Computed values

HfW2RuO8 (space group Cmm2, orthorhombic)
functional: OFR2
remark: doubtful: it includes the strain energy of another functional's geometry
formation energy per atom: -2.2 eV per atom

NaMnSi2O6 clinopyroxene
functional: BLYP
calculated bandgap: 0.5 eV

InGa4PSb4(11-20) surface (space group R3m, rhombohedral), 8.6-Å-thick slab
functional: PET-OMat-S (machine-learned potential)
surface energy: 0.4 J m⁻²

BaPdCuGa (space group R3m), (11-20) surface, 8.7 Å film
functional: DFT-HSE06
calculated bandgap: 0.0 eV

Nb3MoN4 (space group P-6m2)
functional: DFT-PBEsol
mean density of states in a window of roughly ±0.4 eV centred on E_F: 0.324 states/eV per atom

HfSnGeSiO8 (space group Imm2, orthorhombic)
functional: DFT-PBEsol
K_0: 217 GPa

YNi4Al (space group Cmmm, orthorhombic), neutral missing Y atom (V_Y), cell size N_atoms = 36
functional: DFT-HSE06
mean density of states in a window of roughly ±0.4 eV centred on E_F: 0.416 states/eV per atom

Nb7Ir6(10-11) surface (space group R-3m, rhombohedral), 13.4-Å-thick slab
functional: DFT-r2SCAN
workfunction: 4.4 eV

SnS2, 2D sheet
functional: HSEsol
electron affinity χ: 5.0 eV

Cs2KLi3Se3O12 (space group Imm2)
functional: SCAN+rVV10
effective mass of electrons: 0.62 m_e

ZnCd4Se2S3 (space group C2)
functional: PBEsol+D3
remark: doubtful: it includes the strain energy of another functional's geometry
formation energy per atom: -0.6 eV per atom

ZrVS4 (space group Pc), (010) surface, 6.0 Å film
functional: BLYP
remark: doubtful: it includes the strain energy of another functional's geometry
surface energy: -0.1 J m⁻²

Sc3Hf4Zr4 (space group Immm, orthorhombic)
functional: DFT-HSE06
calculated bandgap: 0.0 eV

Ta2W3Mo2 (space group C2/m, monoclinic), neutral Ta-on-W antisite defect (Ta_W) (14-fold site), 28-atom supercell, elemental reference states
functional: DFT (LDA)
remark: doubtful: it includes the strain energy of another functional's geometry
formation energy E_f: -0.3 eV

VCr2Mn (space group I4/mmm, tetragonal)
functional: PET-OMat-S (machine-learned potential)
frequency of the lowest Γ-point optical mode (negative values denote imaginary frequencies): 178.1 cm⁻¹

Sr2Pd2Zn3 (space group C2/m), neutral Pd-on-Zn antisite (4-fold site), 28-atom cell
functional: DFT-PBEsol
mean density of states in a window of roughly ±0.4 eV centred on E_F: 0.436 states/eV per atom

In2Al3P2As3(100) surface (space group C2, monoclinic), 18.2-Å-thick slab
functional: DFT-PBEsol
electron affinity χ: 3.7 eV

Au2CuIn (space group I4/mmm, tetragonal)
functional: BEEF-vdW
calculated bandgap: 0.0 eV

La2Se2HF (space group P-6m2, hexagonal), Ti replacing La (Ti_La) (next to 3 H), 1 out of 8
functional: mTASK
total magnetization of the cell: 1 μB
largest local spin magnetic moment μ_spin: 1.077 μB

TiNiAl2, (001) film, about 12 Å thick (on the ordered crystal's own axes), with Cu for the outermost Al
functional: DFT-r2SCAN
workfunction: 4.4 eV

Mg3V2O8 (space group Cmce, orthorhombic), As replacing O (As_O) (site 1 of 3), 1 out of 16
functional: DFT-HSE06
calculated largest spacing between adjacent energy levels near the Fermi level: 1.005 eV
calculated HOMO-LUMO energy gap ΔE_HL: 0.987 eV
total magnetization of the cell: 1 μB
largest local spin magnetic moment μ_spin: 0.397 μB
experimental value: undoped Mg3V2O8 (Cmce): optical gap 3.85 eV (fundamental absorption boundary, optical absorption)

NbSe2 (space group P63/mmc), Co substituting for Nb (site 2 of 2), 1 in 12
functional: r²SCAN+rVV10
a-axis lattice constant: 3.466 Å
cell parameter along the c axis: 25.27 Å
average distance from the dopant site to its 6 nearest neighbors: 2.536 Å
relative change in volume per atom: -0.073 %

CsK3Au2Sb2 (space group Pm, monoclinic)
functional: DFT-HSE06
calculated largest spacing between adjacent energy levels near the Fermi level: 1.338 eV
calculated HOMO-LUMO energy gap ΔE_HL: 1.338 eV

WAlN2 (space group P3m1, trigonal), neutral W-on-Al antisite defect (W_Al) (site 1 of 2), 32-atom supercell, elemental reference states
functional: DFT-HSE06
remark: doubtful: it includes the strain energy of another functional's geometry
formation energy E_f: 2.5 eV

FeRh4Si2(0001) surface (space group R-3m, rhombohedral), 6.6-Å-thick slab
functional: DFT-PBEsol
calculated bandgap: 0.0 eV

Cu2SiS3 (space group Cmc21), (110) surface, 16.3 Å film
functional: DFT-PBEsol
VBM depth below vacuum: 5.4 eV

Sr2TeI2 (space group P-3m1, trigonal), Se replacing Te (Se_Te), 1 out of 7
functional: r²SCAN+D3(BJ)
substitution energy: -0.5 eV

YRuO4(001) surface (space group P21/c, monoclinic), 3.6-Å-thick slab
functional: DFT-PBEsol
remark: doubtful: this method may have relaxed the cell to another structure than the given one
workfunction: 4.7 eV

In3SbS6(010) surface (space group P21/m, monoclinic), 3.8-Å-thick slab
functional: DFT-r2SCAN
VBM depth below vacuum: 6.3 eV

CsRb2MgBr5(100) surface (space group Immm, orthorhombic), 7.9-Å-thick slab
functional: DFT-r2SCAN
surface energy: 0.2 J m⁻²

YFe2Ge2 (space group I4/mmm)
functional: DFT-PBEsol
a-axis lattice constant: 3.945 Å
cell parameter along the c axis: 9.941 Å
volumetric mass density: 7.424 g/cc
⟨d_NN⟩: 2.461 Å
smallest interatomic separation: 2.308 Å
experimental value: a = 3.966, c = 10.43 Å (polycrystal, powder X-ray diffraction)

Ti3Ru2Fe (space group P4/mmm, tetragonal), Mn replacing Ru (Mn_Ru), dopant: Mn, 12.5%
functional: DFT-r2SCAN
remark: doubtful: the average over energy may be far from the value at the Fermi level itself, and can even change the other way
mean density of states in a window of roughly ±0.4 eV centred on E_F: 0.280 states/eV per atom